## wurtzite cadmium(II) telluride(10-10) slab (P63mc, No. 186), t_film = 15.9 Å
HSE03 results
theoretical energy gap: 1.78 eV
observed: CdTe (P63mc): band gap = 1.47 eV (film, UV-Vis absorption)

## Sb2Se3 (diantimony triselenide), isolated sheet
SCAN results
IP: 5.38 eV

## InGaSSe (Cm), sheet, 1 layer
rev-vdW-DF2 results
ΔH_f: -0.52 eV/atom

## MgZnF4, (100) film, about 13 Å thick ({110} on the underlying tetragonal axes), with Br for the outermost F
PBE+U results
remark: doubtful: the gap is so narrow that the bands may be crossed or inverted
theoretical minimum direct band gap: 0.019 eV

## B1 zirconium(III) nitride
RPBE results
DOS near E_F (about ±0.4 eV): 0.318 states/eV per atom

## ordered Sn0.125Si0.375Ge0.5 (P-43m, No. 215), neutral Sn-site vacancy, cell size N_atoms = 32
r2SCAN meta-GGA results
average outward movement of the atoms coordinating the defect site: -0.264 Å
maximum host-atom displacement: 0.264 Å

## ZrTiNbN3 (zirconium titanium niobium nitride) (Imm2, No. 44), neutral Nb-on-Zr antisite, cell size N_atoms = 30
r2SCAN meta-GGA results
average outward movement of the atoms coordinating the defect site: 0.021 Å
maximum host-atom displacement: 0.142 Å

## tetragonal tin(II) oxide, isolated sheet, 4-layer
PBE+D3(BJ) results
cleaving energy: 0.59 J m⁻²

## intermetallic NiCu5(010) slab (C2/m, No. 12), t_film = 3.8 Å
DFT-LDA results
workfunction: 4.98 eV

## TiSn2S2Se4 (P3m1, No. 156), substitutional Nb on the Sn site (next to 6 S), 25% Nb-doped
HSE06 hybrid DFT results
remark: doubtful
net μ_spin per cell: 0.389 μB
largest on-site spin moment: 0.325 μB

## InGaO3 (indium gallium oxide) (R-3, No. 148), (0001) slab, t_film = 9.4 Å
DFT (PBEsol) results
IP: 6.43 eV

## Au3CuSn4 (C2/m), (100) surface, 11.0 Å film
PET-OMAD-S (machine-learned potential) results
surface energy σ: 0.95 J m⁻²

## intermetallic TaW(100) slab (Cmmm, No. 65), t_film = 6.4 Å
DFT (PBE) results
remark: doubtful: it includes the strain energy of another functional's geometry
surface energy σ: 3.58 J m⁻²

## ordered Hf0.5Zr0.5N (P4/mmm, No. 123), substitutional Ta on the Hf site, 1 out of 8
DFT (PBE) results
a-axis length: 3.225 Å
cell length c: 4.561 Å
mean distance between the dopant and its 6 nearest neighbours: 2.290 Å
per-atom volume change ΔV/V_0: -0.573 %

## ordered In0.5Al0.5P0.5As0.5 (R3m, No. 160), neutral As-on-In antisite, 28-atom host supercell, chemical potentials taken from the elemental phases
DFT (PBE) results
remark: doubtful: it includes the strain energy of another functional's geometry
defect formation energy: 1.64 eV

## Sc2Te3 (scandium sesquitelluride) (R-3m, No. 166), neutral Te-site vacancy (3-fold site), cell size N_atoms = 35
DFT-LDA results
largest on-site spin moment: 0.017 μB

## ordered NiGe0.5Si0.5 (P21/m, No. 11)
DFT (PBEsol) results
lowest zone-center optical phonon frequency (negative if imaginary): 126.9 cm-1

## GeSi3C3Sn (P3m1, No. 156), substitutional Al on the Ge site, 1 out of 4
DFT (PBEsol) results
a-axis length: 3.333 Å
cell length c: 11.53 Å
mean distance between the dopant and its 3 nearest neighbours: 2.311 Å
per-atom volume change ΔV/V_0: -0.380 %

## BaTa2O6 (barium metatantalate) (Pbam, No. 55), (100) slab, t_film = 9.1 Å
DFT (PBE) results
IP: 5.58 eV

## Pt3Se4Te2 (C2/m)
DFT (PBEsol) results
remark: doubtful: it relaxed to a cell whose proportions differ from the given one's by over 8%
lowest zone-center optical phonon frequency (negative if imaginary): 61.79 cm-1

## Zn3GaAlO6 (zinc gallium aluminum oxide) (R3m, No. 160), substitutional Si on the Ga site, 1 out of 4
DFT (PBEsol) results
a-axis length: 3.144 Å
cell length c: 41.56 Å
mean distance between the dopant and its 5 nearest neighbours: 1.737 Å
per-atom volume change ΔV/V_0: -0.822 %

## tetragonal strontium hafnium oxide(100) slab (I4/mcm, No. 140), t_film = 11.6 Å
DFT (PBE) results
EA: 2.19 eV

## kawazulite (Bi2SeTe2), isolated sheet, 3-layer
PBE+D3 results
cleaving energy: 0.34 J m⁻²

## β-gallium monoselenide, isolated sheet, 2-layer
r2SCAN+D3(BJ) results
EA: 3.65 eV
observed: GaSe (phase not stated): electron affinity = 3.35 eV